1. alpha-GaO₄P in P3₁21: LDA (remark: without LO-TO splitting) highest zone-center phonon 1166 cm⁻¹
2. AlBiO₆Sr₂ in P4/mmm: vdW-DF2 formation energy -2.44 eV per atom
3. BrCs₃I₂ in P4/mmm, (001) in-plane biaxial strain of +0.5%: LDA (remark: without LO-TO splitting) highest zone-center phonon 97 cm⁻¹
4. Nb₂O₈VW in Cmm2, (001) in-plane biaxial strain of -1.5%: PBEsol volume 10.9 Å³ per atom
5. NbMo2 in P-3m1: PBEsol density of states within about 0.2 eV of the Fermi level 0.545 states/eV per atom
6. La5ScO9 in R3: PBEsol density 6.310 g/cm³, mean distance to the nearest neighbour 2.262 Å, lattice constant a 6.637 Å, lattice constant c 18.28 Å, mean distance from the Sc site to its 4 nearest neighbours 2.018 Å
7. CaCd₂Mg₂O₆Zn in Cm: r²SCAN static dielectric constant 7.9
8. Bi₂SbScSe₆ in R3m: PET-OMAD-S+D3(BJ) (machine-learned potential) lowest optical phonon at the zone centre (negative if imaginary) 25.75 cm⁻¹
9. Ge₂HfO₆Ti in Pmm2: MACE-MPA-0 (machine-learned potential) volume 13.6 Å³ per atom
10. AlInO₆Sc₂ in R3, (0001) in-plane biaxial strain of -1%: PBEsol electron effective mass 0.52 electron masses
11. Br₂Cd, freestanding sheet, same cell size and shape as CdCl₂: LDA calculated band gap 3.08 eV
12. Li₃PS₄ in I4̄2m, (110) in-plane biaxial strain of -0.75%: PBE+D3(BJ) (remark: doubtful) hole mass (harmonic mean over directions) 1.416 m_e
13. AsAuClIn in P3m1: LDA volume 27.3 Å³ per atom
14. PtIn2 in I4/mcm: r²SCAN elastic constant C33 193.3 GPa, elastic constant C44 27.07 GPa, Poisson's ratio (Hill average) 0.343, longitudinal speed of sound in a polycrystal 3.670 km/s, transverse speed of sound in a polycrystal 1.793 km/s, elastic Debye temperature 219.1 K
15. N₅Nb₄ in I4/m: PBE volume 11.3 Å³ per atom; vs measured: volume = 11.28 Å³/atom (diffraction)
16. GaSb-I, ε_[111] = -1.5%, uniaxial: rev-vdW-DF2 lowest optical phonon at the zone centre (negative if imaginary) 209.8 cm⁻¹
17. In2AlN3 in Cmc21, -1.6% biaxial strain in the (100) plane: PET-OMat-S (machine-learned potential) volume 13.7 Å³ per atom
18. Zr4S7Se in R3m: r²SCAN calculated band gap 0.67 eV
19. NbNiSi₆W in I4mm: PBE density of states within about 0.2 eV of the Fermi level 0.226 states/eV per atom
20. rhombohedral NaNbO₃ in R3c: PBE calculated smallest direct gap 2.877 eV; vs measured: NaNbO3 (Pbcm): smallest direct gap = 4.45 eV (295 K, spectroscopic ellipsometry)
21. BaO₆SrZr₂ in P4/mmm: LAK calculated band gap 3.95 eV
22. GeSi4 in Cm, -1% biaxial strain in the (100) plane: PET-OMat-S (machine-learned potential) energy relative to the unstrained cell 2.492 meV/atom, mean in-plane stress, positive in tension -1.906 GPa
23. OsSSb in P2₁/c, ε_[100] = +1.5%, uniaxial: PBEsol lattice constant a 6.305 Å, lattice constant b 6.113 Å, lattice constant c 6.223 Å, density 10.29 g/cm³, mean distance to the nearest neighbour 2.432 Å, shortest distance from Os to its first shell of neighbours 2.338 Å; vs measured: unstrained OsSSb (arsenopyrite type, P21/c): density = 10.35 g/cm³ (298 K, X-ray density)
24. L12-ordered AgAu₃, (001) in-plane biaxial strain of +1.5%: r²SCAN calculated band gap 0.00 eV
25. Al₃CoNi₂ in C2/m: PBE volume 12.0 Å³ per atom
26. ordered MgS₀.₅Se₀.₅ in R3̄m, (112̄0) in-plane biaxial strain of +2.4%: HSE06@PBE calculated smallest direct gap 3.366 eV
27. MoNbSi₈W₂ in P2/m: PET-MAD-S 1.6 (machine-learned potential) volume 13.6 Å³ per atom
28. Al₅BN₆ in P3m1, at a pressure of 10 GPa: r²SCAN change in volume -4.030 %
29. Cu₃In₃Sb₂ in Pmm2: LDA volume 20.5 Å³ per atom
30. Br₅CdCs₃ in I4/mcm: LDA volume 36.6 Å³ per atom; vs measured: volume = 40.29 Å³/atom (diffraction)
31. MgO₆Sc₂Sn in P6̄m2: PBE electron effective mass 0.55 electron masses
32. Ga₄Mn in Im3̄m: PBE largest spin moment on one atom 1.263 μB; vs measured: ordered moment = 0.8 μB (for Mn, at 1.5 K, by neutron powder diffraction, on a polycrystal)